Computed values

* HgZnSSe [R3m]: HSE06@PBE computed direct gap E_g,dir 1.220 eV
* zinc-blende cadmium(II) telluride [F-43m, cubic], constrained to the HgTe lattice: PBEsol+D3(BJ) computed direct gap E_g,dir 0.803 eV [measured: unstrained CdTe (zincblende, F-43m): band gap 1.49 eV (298 K, direct)]
* Ge5Si3 [P3m1, trigonal]: PBEsol0 computed direct gap E_g,dir 1.613 eV
* Zn2SSe [P-4m2, tetragonal], +3% isotropic strain within the (100) plane: GW (G0W0@PBE) computed direct gap E_g,dir 2.120 eV
* HgCdBr2I2 [P-4m2, tetragonal], +3% isotropic strain within the (001) plane: PBE+D3(BJ) computed direct gap E_g,dir 1.175 eV
* Cd4HgTe5 [I-4], +1% biaxial strain in the (001) plane: PBE+D3(BJ) computed direct gap E_g,dir 0.388 eV [measured: unstrained Cd4HgTe5 (alloy, F-43m): band gap 1.05 eV (300 K, optical transmission)]
* Ba2OS [P3m1, trigonal]: GGA-PBE computed direct gap E_g,dir 2.699 eV
* NbTaN2 [Imm2, orthorhombic], +1.5% isotropic strain within the (001) plane: HSE06@PBE computed direct gap E_g,dir 1.098 eV
* diamond (carbon): r²SCAN computed direct gap E_g,dir 5.889 eV [measured: smallest direct gap 7.3 eV (diamond, 298 K)]
* Ca2Rb2AsSb [P4mm, tetragonal], +1.5% biaxial strain in (001), no Poisson relaxation: GGA-PBEsol computed direct gap E_g,dir 1.412 eV
* Pt3S2Se4 [C2/m, monoclinic]: PBE0 computed direct gap E_g,dir 0.622 eV
* copper silver sulfide [Cmcm, orthorhombic], +1.5% isotropic strain within the (001) plane: WC computed direct gap E_g,dir 0.276 eV [measured: unstrained AgCuS (room-temperature orthorhombic (beta), Cmc21): band gap 0.9 eV (optical diffuse reflectance)]
* TiSnPb2O6 [P4mm, tetragonal], -4.5% isotropic strain within the (001) plane: HSEsol computed direct gap E_g,dir 2.877 eV
* 8H-ZnS [P63mc], +2% biaxial strain in the (0001) plane: HSE06@PBE computed direct gap E_g,dir 3.168 eV [measured: unstrained ZnS (8H, P63mc): band gap 3.83 eV]
* Ge3Cl8 [P2_1/c, monoclinic], -0.8% uniaxial deformation along [010]: rev-vdW-DF2 computed direct gap E_g,dir 1.575 eV
* MoWO6 [P4/mmm, tetragonal]: r²SCAN computed direct gap E_g,dir 0.513 eV
* NaLi4F5 [I4/mmm, tetragonal], sheared by +3.38% between the [001] and [100] axes: HSE06+D3(BJ) computed direct gap E_g,dir 10.21 eV
* PdSrBaO3 [Imm2, orthorhombic], P = 12 GPa: GGA-PBE computed direct gap E_g,dir 0.858 eV
* GaIn2ScO6 [P-6m2, hexagonal], P = 2 GPa: HSEsol computed direct gap E_g,dir 3.353 eV
* ideal β-cristobalite germanium oxide, constrained to the TiO2 lattice: HSEsol computed direct gap E_g,dir 2.628 eV [measured: unstrained GeO2 (rutile, P42/mnm): band gap 4.68 eV (10 K, optical absorption)]
* zinc-blende gallium mononitride [F-43m, cubic], P = 1.5 GPa: HSEsol computed direct gap E_g,dir 2.661 eV [measured: GaN (zincblende, F-43m) at ambient pressure: band gap 3.23 eV (298 K)]
* germanium disulphide, isolated sheet: HSE computed direct gap E_g,dir 2.772 eV
* ZnMgO2 [R-3m, rhombohedral], constrained to the MgMnO2 lattice: WC computed direct gap E_g,dir 2.304 eV [measured: ZnMgO2 (alloy, P63mc): band gap 4.5 eV (film)]
* hafnium dioxide [P4_2/nmc, tetragonal], -1.6% uniaxial deformation along [100]: B3LYP computed direct gap E_g,dir 6.672 eV [measured: unstrained HfO2 (monoclinic, P21/c): smallest direct gap 5.61 eV (powder, 300 K, diffuse reflectance)]
* indium(II) telluride, isolated sheet, in-plane ε_xx = ε_yy = +1%: GGA-PBE computed direct gap E_g,dir 1.252 eV
* tellurium(VI) oxide [R-3c, rhombohedral]: GW (G0W0@PBE) computed direct gap E_g,dir 2.816 eV
* Ga4ZnCdO8 [F-43m, cubic], P = 20 GPa: optB88-vdW computed direct gap E_g,dir 2.552 eV
* BaI2 [P-3m1]: PBE0@PBE computed direct gap E_g,dir 5.541 eV
* tin(IV) oxide [P3_221, trigonal]: GW (G0W0@PBEsol) computed direct gap E_g,dir 3.393 eV [measured: SnO2 (rutile, P42/mnm): band gap 3.7 eV (0 K)]
* Zn6Hg2S7Se [P3m1, trigonal], +2% biaxial strain in (11-20), no Poisson relaxation: GGA-PBE computed direct gap E_g,dir 0.621 eV
* Al3P2N [Cmc2_1, orthorhombic]: HSE06@PBE computed direct gap E_g,dir 2.883 eV
* ScTeCl, isolated sheet: GGA-PBE computed direct gap E_g,dir 2.163 eV